PBEsol predicts that tetragonal Mn$_5$Pb$_2$Al (I4/mmm, #139) (remark: doubtful) has a lattice parameter a of 4.526 Å, a lattice parameter c of 12.06 Å and a mean distance between the lead site and the 8 closest atoms of 2.866 Å. r2SCAN predicts that monoclinic bismuth sulphide (P2$_1$/m, #11) has a bulk modulus of 22 GPa. In the lab, Bi2S3 (Pnma) shows a bulk modulus of 36.6 GPa (pressure-volume equation of state).